PET-OMat-S (machine-learned potential) run on Co2C (Pnnm) (remark: without LO-TO splitting) finished: highest phonon wavenumber at q = 0 (without LO–TO splitting) = 677 1/cm
r2SCAN meta-GGA run on In3AlN3As (P3m1) (remark: without LO-TO splitting) finished: highest phonon wavenumber at q = 0 (without LO–TO splitting) = 692 1/cm
PET-OMAD-S (machine-learned potential) run on MgCd2Hg2S5 (Imm2) (remark: without LO-TO splitting) finished: highest phonon wavenumber at q = 0 (without LO–TO splitting) = 348 1/cm
PET-MAD-S 1.6 (machine-learned potential) run on CuPb₂As₃ (Cc, #9), (010)-plane biaxial strain: -1.5% (remark: without LO-TO splitting) finished: highest phonon wavenumber at q = 0 (without LO–TO splitting) = 248 1/cm
rVV10 run on Ti₃S₄Se₂ (P3m1, #156) (remark: without LO-TO splitting) finished: highest phonon wavenumber at q = 0 (without LO–TO splitting) = 358 1/cm
r2SCAN meta-GGA run on Hf₃TiRh₂ (P4mm, #99), (001)-plane biaxial strain: -1.5% (remark: without LO-TO splitting) finished: highest phonon wavenumber at q = 0 (without LO–TO splitting) = 272 1/cm
DFT (PBEsol) run on LaYHgZn (F4̄3m, #216) (remark: without LO-TO splitting) finished: highest phonon wavenumber at q = 0 (without LO–TO splitting) = 130 1/cm
PET-OMAD-S (machine-learned potential) run on YPd₂Si₂ (I4/mmm, #139) (remark: without LO-TO splitting) finished: highest phonon wavenumber at q = 0 (without LO–TO splitting) = 442 1/cm
HSE06 hybrid DFT run on RbBrF6 (R-3m), +1.5% biaxial strain in the (10-10) plane (remark: without LO-TO splitting) finished: highest phonon wavenumber at q = 0 (without LO–TO splitting) = 594 1/cm [measured: unstrained RbBrF6 (R-3): highest zone-centre phonon 564 cm⁻¹ (powder, Raman spectroscopy at room temperature)]
DFT (PBEsol) run on Sc₅Co₄Cu (P4/mmm, #123) (remark: without LO-TO splitting) finished: highest phonon wavenumber at q = 0 (without LO–TO splitting) = 316 1/cm
DFT (PBEsol) run on MgLu₂GeO₆ (R3, #146), (0001)-plane biaxial strain: -2.4% (remark: without LO-TO splitting) finished: highest phonon wavenumber at q = 0 (without LO–TO splitting) = 691 1/cm
DFT (PBEsol) run on half-Heusler YNiBi (remark: without LO-TO splitting) finished: highest phonon wavenumber at q = 0 (without LO–TO splitting) = 185 1/cm
DFT (PBEsol) run on Ba₄Zn (I4/m, #87) (remark: without LO-TO splitting) finished: highest phonon wavenumber at q = 0 (without LO–TO splitting) = 100 1/cm
r2SCAN+D3(BJ) run on SnSTe (R3̄m, #166) (remark: without LO-TO splitting) finished: highest phonon wavenumber at q = 0 (without LO–TO splitting) = 299 1/cm
DFT (PBEsol) run on HfPtNiZn (F4̄3m, #216), (111)-plane biaxial strain: +1% (remark: without LO-TO splitting) finished: highest phonon wavenumber at q = 0 (without LO–TO splitting) = 178 1/cm
r2SCAN meta-GGA run on In2Al2P3As (R3m), +1% uniaxial strain along [0001] (remark: without LO-TO splitting) finished: highest phonon wavenumber at q = 0 (without LO–TO splitting) = 438 1/cm
DFT (PBEsol) run on Sc₄HfZrCo₆ (I4/mmm, #139) (remark: without LO-TO splitting) finished: highest phonon wavenumber at q = 0 (without LO–TO splitting) = 297 1/cm
r2SCAN meta-GGA run on MnCo (Pm-3m) (remark: without LO-TO splitting) finished: highest phonon wavenumber at q = 0 (without LO–TO splitting) = 279 1/cm
r2SCAN meta-GGA run on LaRhPoO₆ (P312, #149) (remark: without LO-TO splitting) finished: highest phonon wavenumber at q = 0 (without LO–TO splitting) = 646 1/cm
HSE06 hybrid DFT run on BaNiSn3 (I4mm), +2% biaxial strain in the (001) plane (remark: without LO-TO splitting) finished: highest phonon wavenumber at q = 0 (without LO–TO splitting) = 183 1/cm
rVV10 run on orthorhombic Sb₂Se₃ (Pnma, #62), (100)-plane biaxial strain: -3% (remark: without LO-TO splitting) finished: highest phonon wavenumber at q = 0 (without LO–TO splitting) = 207 1/cm [measured: unstrained Sb2Se3 (orthorhombic Pbnm, Pnma): highest zone-centre phonon 213.3 cm⁻¹ (single crystal, Raman spectroscopy)]
HSE06 hybrid DFT run on VB₂ (R3̄m, #166), in the unit cell of WB₂ (remark: without LO-TO splitting) finished: highest phonon wavenumber at q = 0 (without LO–TO splitting) = 890 1/cm
HSE12s run on RhSbSe (P213), at 10 GPa (remark: without LO-TO splitting) finished: highest phonon wavenumber at q = 0 (without LO–TO splitting) = 290 1/cm
DFT (PBEsol) run on B2 RhAl (Pm3̄m, #221) (remark: without LO-TO splitting) finished: highest phonon wavenumber at q = 0 (without LO–TO splitting) = 290 1/cm